DFT results

Formula & Symmetry & experiment & Theory & Bulk modulus B [GPa] \\
\hline
Ca2Ir2Cu & Immm & - & r2SCAN & 103 \\
Sc2Co & I4/mcm & - & r2SCAN & 75 \\
O8PbZr3 & No. 121 & - & r2SCAN & 178 \\
o-MAX AlC2Mo2Sc & - & - & r2SCAN & 206 \\
Mg4CdS5 & P3m1 & - & r2SCAN & 60 \\
Au2Na & No. 227 & - & r2SCAN & 84 \\
CoNbZn2 & No. 216 & - & r2SCAN & 152 \\
Au5IrMg6 & No. 65 & - & r2SCAN & 100 \\
GePt5Zn2 & No. 55 & - & r2SCAN & 211 \\
Al5Rh6Sc & No. 65 & - & r2SCAN & 202 \\
SrTeO3 & P21/c & - & r2SCAN & 48 \\
Ba2ZnB6O12 & P-1 & - & r2SCAN & 46 \\
Mg2PtAu6 & C2/m & - & r2SCAN & 137 \\
Ga5Mn2Zr & No. 139 & - & r2SCAN & 98 \\
In4Ir2Y3 & No. 174 & - & r2SCAN & 94 \\
Ba6PdPt & No. 163 & - & r2SCAN & 14 \\
OPdY3 & No. 63 & - & r2SCAN & 90 \\
PS3Sc4 & No. 65 & - & r2SCAN & 102 \\
Ag3Mg2Zn4 & No. 12 & - & r2SCAN & 82 \\
Nb4VNi4P4 & I4/m & - & r2SCAN & 230 \\
SrZnIn4 & Cmcm & - & r2SCAN & 44 \\
BaNi4O8 & R-3m & - & r²SCAN+U & 98 \\
Ba3Mn2S6 & No. 139 & - & r²SCAN+rVV10 & 55 \\
cubic F3Sc & - & bulk modulus 60 GPa (powder, high-pressure diffraction in silicone oil) & r2SCAN & 99 \\